Simulation summary

Q: What does DFT-r2SCAN give for CaAu2In intermetallic (space group No. 194)?
A: The CIELAB lightness is 86, the CIELAB a* is -4, the CIELAB b* (+ yellow, − blue) is 21 and the CIELAB chroma C* is 21.

Q: What does DFT-r2SCAN give for SrEuH2Cl2 (space group P4mm)?
A: The band gap pressure coefficient is -62.0 meV/GPa, the calculated volume deformation potential of the band gap aV is 2.71 eV, the calculated rate of change of the minimum vertical gap with the natural logarithm of volume is 2.55 eV, the logarithmic derivative of the magnetic moment with respect to volume is 0.00 and the bulk modulus is 43.8 GPa.

Task: estimate the DFT-r2SCAN result for Fe2NiCu intermetallic (space group No. 99).
Answer: mean Fe Bader volume 11.5 Å3, mean Ni Bader volume 11.4 Å3 and mean Cu Bader volume 11.5 Å3

Task: estimate the r²SCAN+U result for Bi2MnTiO6 (space group R3).
Answer: nearest-neighbour bond length d(Ti–O) 1.89 Å, nearest-neighbour bond length d(Mn–O) 2.09 Å and nearest-neighbour bond length d(Bi–O) 2.23 Å

Task: estimate the DFT-r2SCAN result for cubic Laves phase UOs2.
Answer: volume 17.7 Å³/atom
Experiment gives it a volume of 17.68 Å³/atom (diffraction).

Task: estimate the DFT-r2SCAN result for AgAu14Bi intermetallic (space group No. 123).
Answer: volume-normalized absorption cross section of a small nanosphere in water (400–700 nm) 23 μm²/μm³ and volume-normalized absorption cross section of a small nanosphere in water (700–1350 nm) 2.4 μm²/μm³

Q: What does DFT-r2SCAN give for Ba2Mg12Ag7 (space group P-6)?
A: The ρλ product along the least favorable axis is 30.8 ×10⁻¹⁶ Ω m².

Task: estimate the r²SCAN + SOC result for Sr2AuScO6 (strontium gold scandium oxide) (space group No. 225).
Answer: energy separation of the spin-split valence bands 0.00 meV, VB spin-splitting coefficient α 0.00 eV Å, SOC-induced conduction-band spin splitting 0.00 meV and conduction-band spin-splitting coefficient α 0.00 eV Å

Q: What does DFT-r2SCAN give for Ti2Ru5B4 (space group Pbam)?
A: The plasma energy is 2.47 eV, the √⟨v_F²⟩ is 2.93 ×10⁵ m/s, the ρ0λ product is 25.0 ×10⁻¹⁶ Ω m², the lowest plasma frequency ωp is 1.75 eV, the largest principal value of ωp is 3.43 eV and the product of bulk resistivity and mean free path (ρ0λ) along the optimal axis is 14.0 ×10⁻¹⁶ Ω m².

Task: estimate the r²SCAN shifted to the HSE06 gap result for Ca2MnS3 (calcium manganese sulfide) (space group No. 62).
Answer: n (E ∥ a, λ = 589 nm) 2.39, refractive index nb at 589 nm 2.39 and index of refraction for c-polarized light (589 nm) 2.37

Q: What does DFT-r2SCAN give for Hf2FeSi2 (space group C2/m)?
A: The net spin moment is 0.00 μB/atom.

Task: estimate the DFT-r2SCAN result for TaIr2Zn intermetallic (space group No. 139).
Answer: volume-normalized absorption cross section of a small nanosphere in water (400–700 nm) 9.3 μm²/μm³ and volume-normalized absorption cross section of a small nanosphere in water (700–1350 nm) 3.1 μm²/μm³